At the hybrid DFT (HSE06) level, an ultrathin sheet of Bi2 S1 Te2 (+2.4% uniaxial strain along a shortest lattice vector) shows a calculated smallest valence-to-conduction band gap at the same k-point of 1.599 eV.
According to rSCAN, C1 N4 Zr5 (R3̄m, No. 166) (remark: doubtful: it includes the strain energy of another functional's geometry) has an enthalpy of formation of -1.83 eV atom⁻¹.
According to DFT (r2SCAN), carbon dioxide (Fm3̄m, No. 225) has an average volume per atom of 7.4 Å³/atom. In the lab, CO2 (Pa-3) shows a volume of 14.82 Å³/atom (150 K, diffraction).
According to DFT (r2SCAN), cubic potassium hexabromorhenate (+2.4% biaxial strain in the (001) plane, other dimensions held) (remark: not the ground state) has a maximum site-projected spin moment of 2.524 μ_B, a strain energy per atom of 3.130 meV/atom and an average in-plane normal stress (+ tensile, − compressive) of 0.670 GPa.
According to DFT-PBE, BST50 (Amm2, No. 38) has an average volume per atom of 12.8 Å³/atom.
According to PET-MAD-S 1.6 (machine-learned potential), N2 Ta1 Zr1 (P6̄m2, No. 187) has a Voigt–Reuss–Hill shear modulus of 183.9 GPa, a Hill Young's modulus EH of 437.5 GPa, an elastic tensor component C11 of 484.3 GPa, an elastic tensor component C12 of 126.1 GPa, an elastic tensor component C13 of 93.44 GPa and an elastic tensor component C33 of 517.6 GPa.
According to GFN1-xTB (tight binding), AlB5N6 (R32) has a calculated energy gap of 2.22 eV.
At the DFT-PBE level, Ba3 Hf1 O9 Ti2 (Pmm2, No. 25) (-0.8% uniaxial strain along [010]) shows a strain energy per atom of 0.685 meV/atom and a tension-positive uniaxial stress of -1.856 GPa.
At the DFT (r2SCAN) level, N3 Ti2 Zr1 (I4/mmm, No. 139) (+1% biaxial strain in the (001) plane) shows an average volume per atom of 10.7 Å³/atom.
At the DFT-PBEsol level, an ultrathin sheet of Mo1 Se4 W1 shows an EA of 3.71 eV.
According to DFT-PBE, C2 Nb1 Ta1 (Cm, No. 8) has a calculated energy gap of 0.00 eV.
According to DFT (r2SCAN), Ag3 Cu3 Sn2 (P6̄m2, No. 187) (+2.4% uniaxial strain along [1-100], other dimensions held) has a density of states within about 0.2 eV of the Fermi energy of 0.257 states/eV per atom, a strain energy per atom of 3.655 meV/atom and a tension-positive uniaxial stress of 2.892 GPa.
At the BLYP level, cubic perovskite rubidium zinc fluoride (Pm3̄m, No. 221) shows an average volume per atom of 15.0 Å³/atom. As measured, RbZnF3 (P63/mmc) has a volume of 14.50 Å³/atom (diffraction).
According to DFT-PBE, TiO2 (P3121) has a calculated energy gap of 3.33 eV. Experimentally, TiO2 (phase not stated) has a band gap of 3.2 eV.
According to DFT-PBE, YFe6Ge6 (Cmcm) has an enthalpy of formation of -0.28 eV atom⁻¹.
According to DFT-PBE, HfSnO4 (P-4m2) (remark: doubtful: it includes the strain energy of another functional's geometry) has an enthalpy of formation of -2.41 eV atom⁻¹.
At the DFT-PBE level, ZnTe (F-43m) (at 1 GPa) (remark: doubtful) shows a mean electronic dielectric constant ε∞ of 9.008. As measured, ZnTe (F-43m) at ambient pressure has an electronic permittivity of 7.28.
According to DFT-PBE, Cd9 Ga3 V2 (P3̄m1, No. 164) has a lattice parameter along the a axis of 6.026 Å and a lattice parameter c of 9.289 Å.
At the RPBE level, Al3 As4 In1 (P4̄3m, No. 215) (+2.25% uniaxial strain along [001]) shows a directionally averaged hole effective mass (harmonic mean) of 0.187 m₀.
According to PET-MAD-S 1.6 (machine-learned potential), ZrTiO4 (Cmmm) (+1.6% biaxial strain in the (100) plane) has a strain energy per atom of 9.310 meV/atom and an average in-plane normal stress (+ tensile, − compressive) of 7.850 GPa.
According to DFT (r2SCAN), N2 W1 Zr1 (P6̄, No. 174) (-3% biaxial strain in the (0001) plane, other dimensions held) has a density of states within about 0.4 eV of the Fermi energy of 0.137 states/eV per atom, a strain energy per atom of 50.23 meV/atom and an average in-plane normal stress (+ tensile, − compressive) of -23.77 GPa.
At the PET-MAD-S 1.6 (machine-learned potential) level, C1 P1 Rb1 Ti2 (P4mm, No. 99) shows an average volume per atom of 23.1 Å³/atom.
According to MACE-MPA-0 (machine-learned potential), Hf3 N8 Si3 (R3̄m, No. 166) has a frequency of the lowest Γ-point optical mode (negative values denote imaginary frequencies) of -96.87 cm^-1.
At the GW (G0W0@PBE) level, tungsten(VI) oxide (Cmcm, No. 63) shows a calculated energy gap of 2.32 eV. As measured, WO3 (P21/c) has a band gap of 2.8 eV (approximate).